Simulation summary

Within anisotropic Eliashberg theory in r²SCAN, Li2PdAs in F-43m is found to have a T_c (anisotropic Eliashberg, r2SCAN) of 3.9 K.
Within r2SCAN, cubic rubidium hexafluorotitanate is found to have a magnetic moment of 0.0 μB/atom.
KInS2 in I4/mcm was studied in HSE06+D3, where its enthalpy of formation equals -1.1 eV per atom.
Within rev-vdW-DF2, LiOH in P4/nmm is found to have a V/N of 9 Å3/atom. As measured, it has a volume of 9.08 Å³/atom (diffraction).
Na2Sr(CO3)2 in R3 was studied in r2SCAN, where its mass per unit volume equals 3.02 g/cc, its energy relative to competing phases equals 52 meV per atom and its E_coh per atom equals 5.39 eV per atom.
KSeO2F in Cc was studied in r²SCANh, where its enthalpy of formation equals -1.6 eV per atom.
Within r²SCAN+rVV10, Ag2ZnCl4 in I-42m is found to have a lowest Γ-point optical vibrational wavenumber of 22 cm^-1, a top of the phonon spectrum at Γ with the LO–TO correction applied of 307 cm^-1 and an average polar-mode frequency ⟨ω⟩ of 31 cm^-1.
Within PBEsol, harmonic, LaRh6Si4 in P-6m2 is found to have a minimum PBEsol ω_opt at Γ (< 0 if imaginary) of 110 cm^-1, a highest Γ-point phonon frequency without LO-TO splitting (PBEsol) of 394 cm^-1, a lowest phonon frequency at cell-doubling q-points (PBEsol, negative if imaginary) of 75 cm^-1, a largest imaginary phonon frequency from PBEsol (shown as negative, 0 if none) of 0 cm^-1, a highest phonon frequency calculated with PBEsol of 394 cm^-1 and a centroid of the PBEsol phonon density of states of 222 cm^-1.
Pd3Te2 in R32 was studied in r2SCAN, where its hyperbolic bandwidth equals 0.00 eV, its CIELAB chroma C*_ab equals 10, its L* colour parameter equals 81, its a* equals -6, its b* value equals 9 and its minimum plasma energy over polarizations equals 3.68 eV.
Within HSE06, tantalum pentafluoride in C2/m is found to have a magnetic moment of 0.0 μB/atom.
WTeO5 in P4 was studied in r2SCAN, where its enthalpy of formation equals -1.7 eV per atom.
Within an optimally tuned hybrid (PBE-based, with a spin-orbit correction), La4O4Se3 in Amm2 is found to have a computed difference between the minimum direct gap and the fundamental gap with the optimally tuned hybrid functional of 0.01 eV.